First-principles data

Within r²SCAN, cadmium substituting for tin in Y5Ga2Sn (#69) (substituted fraction x = 1/4) is found to have a density of states within about 0.4 eV of the Fermi energy of 0.909 states/eV per atom.
Within SG4, a neutral germanium vacancy defect (site 3 of 3) in La2Pt3InGe4 (#115) (vs. pure elements, 30 atoms/cell) (remark: doubtful: it includes the strain energy of another functional's geometry) is found to have an energy of formation of 1.57 eV.
Within BEEF-vdW, MoRh2 (#62) (remark: doubtful: it includes the strain energy of another functional's geometry) is found to have a formation energy from the elements of -0.22 eV per atom.
Within HSE, tungsten substituting for palladium in cubic PdSe2 (substituted fraction x = 1/8) is found to have a substitution energy E_sub of 0.54 eV.
Within v2-sregTM, MgInBi (#62) is found to have a density of states within about 0.4 eV of the Fermi energy of 0.253 states/eV per atom.
A (311) film of AuAl2 (about 13 Å thick, with Ga for the outermost Al) was studied in HSE, where its density of states within about 0.2 eV of the Fermi energy equals 0.372 states/eV per atom.
the (001) SrIrIn2 surface (#63) (8.0 Å thick film) was studied in DFT-LDA (remark: doubtful: it includes the strain energy of another functional's geometry), where its γ_surf equals 1.17 J m⁻².
Cd2HgZnTe4 (#1) was studied in r²SCAN, where its mean atomic volume equals 33.5 Å^3/atom.
Within HSE03, the (11-20) Mn2AuC surface (#166) (4.3 Å thick film) is found to have a computed electronic band gap of 0.00 eV.
Within HSE, ilmenite-type NiTiO3 (remark: not the ground state) is found to have a computed largest eigenvalue gap in the neighborhood of the Fermi level of 3.938 eV, a computed energy of the lowest unoccupied state relative to the highest occupied state of 3.938 eV and a max. atomic spin moment ms of 1.713 μ_B. Experiment gives it an ordered moment of 2.3 μB (for Ni, neutron diffraction).
Ba2SrCaTe4 (#10) was studied in PET-OMat-S (machine-learned potential), where its formation energy from the elements equals -1.73 eV per atom.
IrPt6Pd (#123) was studied in AM05, where its density of states within about 0.4 eV of the Fermi energy equals 1.501 states/eV per atom.
Mg2STe (#122) was studied in r²SCAN, where its mean atomic volume equals 27.6 Å^3/atom.
Within r²SCAN, Cu2SnS3 (#44) is found to have a K0 of 75 GPa.
Zn substituting for Al in Zr2AgAl (P4/mmm) (1 in 8) was studied in GGA-PBEsol, where its density of states within about 0.4 eV of the Fermi energy equals 0.749 states/eV per atom.
Within DFT-LDA, the (100) CoPS surface (#29) (10.7 Å thick film) is found to have a valence band maximum below the vacuum level of 5.18 eV.
Sr substituting for K (site 2 of 2) in K2Li4AsSb (Pmm2) (1 in 8) was studied in HSE (remark: doubtful: the cells may be in different spin or electronic states, so their differences needn't come from the stated change), where its computed largest eigenvalue gap in the neighborhood of the Fermi level equals 0.962 eV, its total spin moment ms of the cell equals 0.250 μ_B and its max. atomic spin moment ms equals 0.020 μ_B.
Within DFT-LDA, Cd substituting for Ga (site 2 of 4) in In2Ga4P5As (P3m1) (1 in 16) (remark: doubtful: it includes the strain energy of another functional's geometry) is found to have a substitution energy E_sub of 1.18 eV.
Within GGA-PBEsol, orthorhombic GdNiO3 is found to have a lattice parameter along the a axis of 5.456 Å, a lattice constant b of 7.408 Å and a cell length c of 5.202 Å. Measurements on it find a = 5.49, b = 7.512, c = 5.26 Å (powder, 303 K, synchrotron X-ray diffraction, on the paper's own axes).
Within r²SCAN, a neutral scandium vacancy defect (next to 2 C and 4 N) in Sc5CN4 (#87) (supercell size: 30 atoms) is found to have a density of states within about 0.4 eV of the Fermi energy of 0.395 states/eV per atom.
La5Ga2Sn (#140) was studied in r²SCAN, where its lattice parameter along the a axis equals 8.562 Å and its cell length c equals 13.60 Å.
Ti4NiZn (P4/mmm) was studied in r²SCAN+rVV10, where its density of states within about 0.2 eV of the Fermi energy equals 0.724 states/eV per atom.
Within r²SCAN, Tl2TcF6 (#164) is found to have a lattice parameter along the a axis of 5.963 Å and a cell length c of 4.733 Å.
NbB4 (C2/m) was studied in HSE, where its K0 equals 260 GPa.